First-principles data

- Ti<sub>4</sub>NbN<sub>5</sub> in Immm: PBEsol electronic density of states near the Fermi level (within about 0.2 eV) 0.433 states/eV per atom
- CrTaO4 in Cmmm, -2% biaxial strain in the (001) plane: HSE06 (remark: doubtful: the step to a band edge, which was taken from another method's bands, may not hold here) calculated energy band gap 2.32 eV; vs observed: unstrained CrTaO4 (alloy, P42/mnm): band gap = 2.82 eV (UV-vis diffuse reflectance)
- HfO2 in P42/nmc: MACE-MPA-0 (machine-learned potential) mean atomic volume 11.3 Å³ per atom; vs observed: HfO2 (P21/c): volume = 11.53 Å³/atom (diffraction)
- YSc4InN6 in Cm: AM05 (remark: doubtful: it includes the strain energy of another functional's geometry) formation energy per atom -1.77 eV atom⁻¹
- ScZrIr4 in F-43m: PBE calculated energy band gap 0.00 eV
- hafnium silicate in Cmmm, ε_[001] = +0.75%, uniaxial: PBE (remark: without LO-TO splitting) highest optical phonon frequency at Γ 830 cm⁻¹; vs observed: unstrained HfSiO4 (I41/amd): highest zone-centre phonon = 1022 cm⁻¹ (powder, Raman spectroscopy)
- sodium manganese dioxide in P-1, ε_[001] = +1%, uniaxial: PBE maximum first-shell bond length around oxygen 1.926 Å, average transverse strain -0.216 %
- CoPt<sub>2</sub>PdSi<sub>4</sub> in Pm, +2% isotropic strain within the (100) plane: PBE mean atomic volume 14.7 Å³ per atom
- ordered InAs<sub>0.5</sub>Sb<sub>0.5</sub> in P-4m2: vdW-DF-cx lowest zone-center optical phonon frequency (negative if imaginary) 39.66 cm⁻¹
- GePbCSn in P3m1: PET-OMat-S (machine-learned potential) G<sub>H</sub> 10.80 GPa, Young's modulus (Voigt–Reuss–Hill average) 30.32 GPa, second-order elastic constant C<sub>11</sub> 107.9 GPa, second-order elastic constant C<sub>12</sub> 43.59 GPa, second-order elastic constant C<sub>13</sub> 28.86 GPa, second-order elastic constant C<sub>33</sub> 71.98 GPa
- GaSBr in Pmmn: r2SCAN (remark: doubtful) CBM effective mass 0.67 m₀
- SnGe<sub>2</sub>Te<sub>3</sub> in P4/mmm, at p = 8 GPa: PBEsol mean atomic volume 24.5 Å³ per atom